{"formula": "Al4As3In2P3", "sg": "No. 156", "case": "(0001) plane strained biaxially by +2%, remaining dimensions unchanged", "xc": "PBE0", "calculated Eg [eV]": 2.27}
{"formula": "TiGeO4", "sg": "P21212", "xc": "PET-OMat-S (machine-learned potential)", "volume per atom [Å3/atom]": 10.0}
{"formula": "β-bismuth tantalate", "xc": "SevenNet-0 (machine-learned potential)", "volume per atom [Å3/atom]": 14.0, "observed": "BiTaO4 (Pnna): volume 13.72 Å³/atom (diffraction)"}
{"formula": "Ti5Ta", "sg": "P-62m", "xc": "SCAN+rVV10", "density of states within about 0.2 eV of the Fermi energy [states/eV per atom]": 1.394}
{"formula": "MgIr3 intermetallic", "sg": "No. 44", "case": "-0.75% biaxial strain parallel to (001)", "xc": "DFT (PBEsol)", "remark": "without LO-TO splitting", "ω_max(Γ) [cm-1]": 357}
{"formula": "Zr6SnSi (zirconium tin silicide)", "sg": "No. 200", "xc": "r2SCAN meta-GGA", "volume per atom [Å3/atom]": 21.2}
{"formula": "CsBeSb (cesium beryllium antimonide)", "sg": "No. 187", "xc": "PET-OMAD-S (machine-learned potential)", "elastic stiffness coefficient c44 [GPa]": 13.90, "Voigt-Reuss-Hill Poisson ratio ν_VRH": 0.206, "polycrystalline longitudinal sound velocity [km/s]": 3.521, "polycrystalline shear wave velocity [km/s]": 2.143, "θD from the mean sound velocity [K]": 225.1}
{"formula": "Al3Zn5P4 (aluminum zinc phosphide)", "sg": "No. 8", "xc": "optB86b-vdW", "density of states within about 0.4 eV of the Fermi energy [states/eV per atom]": 0.338}
{"formula": "C4HfSiZr2", "sg": "No. 156", "xc": "DFT (PBEsol)", "calculated Eg [eV]": 0.61}
{"formula": "Cd4S2SeTe", "sg": "No. 8", "xc": "TPSSh", "calculated Eg (direct) [eV]": 1.291}
{"formula": "AlBN2", "sg": "No. 156", "xc": "WC", "volume per atom [Å3/atom]": 8.2}
{"formula": "KRbLaYTe4", "sg": "P2/m", "case": "+1.6% biaxial strain in the (001) plane", "xc": "PET-OMat-S (machine-learned potential)", "E_strain [meV per atom]": 3.027, "mean biaxial stress (tension positive) [GPa]": 0.762}
{"formula": "Mg2CdZnSe3S", "sg": "Amm2", "xc": "r2SCAN meta-GGA", "ΔEf [eV/atom]": -1.16}
{"formula": "Pb4STe3", "sg": "No. 12", "case": "-1.5% [010] uniaxial strain", "xc": "HSE06 hybrid DFT", "calculated Eg (direct) [eV]": 1.126}
{"formula": "In2Se (indium(I) selenide)", "sg": "No. 164", "case": "(11-20) plane strained biaxially by -1.5%, remaining dimensions unchanged", "xc": "r2SCAN meta-GGA", "frequency of the lowest Γ-point optical mode (negative values denote imaginary frequencies) [cm-1]": 80.71}
{"formula": "GeSi4Sn", "sg": "No. 44", "xc": "mTASK", "conduction-band effective mass [m0]": 0.29}